Computed values

HSE06 run on Li6MgHfO6 in R3 finished: calculated minimum direct energy gap = 6.85 eV, bandgap calculated with spin–orbit coupling (SOC) = 6.83 eV
r2SCAN+rVV10 run on Bi2NbO4Cl3 in P21/m finished: volume per atom = 19 Å³ per atom
r2SCAN run on La₂NaO₆Sb in P2₁/c, No. 14 finished: volume per atom = 14 Å³ per atom
r2SCAN run on BiNaS₂Y₂(011̄2) in P3̄m1, No. 164 finished: ionisation energy = 3.5 eV
r2SCAN+rVV10 run on Ca4N2Se in Fd-3m finished: volumetric mass density = 2.86 g/cc, E_hull (compound itself excluded from the hull) = 88 meV per atom, cohesive energy Ec = 4.33 eV/atom
r2SCAN run on As₃CaNa₂Ta in Pnma, No. 62 finished: shear modulus = 19 GPa, E = 48 GPa
HSE06 run on BCuS₂ in Pna2₁, No. 33 finished: calculated Eg = 3.3 eV; vs observed: BCuS2 (I-42d): band gap = 3.61 eV (powder, UV-Vis diffuse reflectance)
r2SCAN run on CaPd3S4 in Pm-3n finished: bulk elastic modulus = 106 GPa
r2SCAN+U run on Mg12Ni23VO36 in Amm2 (remark: the magnetic order is undecided) finished: total magnetic moment per atom = 0.0 μ_B/atom
r2SCAN+U run on Cu₁₆O₂₄Sr₇Zn in P1, No. 1 finished: bulk elastic modulus = 102 GPa
the study of a defect (r2SCAN+rVV10, against HSE06's band edges) run on orthorhombic inverse perovskite OSiSr₃, La-on-Sr substitution (La_Sr) finished: ΔEf of the defect at midgap under optimal growth conditions for its formation = 0.01 eV
the study of doping limits (r2SCAN+rVV10, against HSE06's band edges) run on ordered W₀.₂₅Mo₀.₇₅Te₂ in P6₃/mmc, No. 194 finished: lowest Fermi level attainable by p-type doping, referenced to the VBM = -1.15 eV, n-type dopability limit below the conduction-band minimum (CBM) = -0.65 eV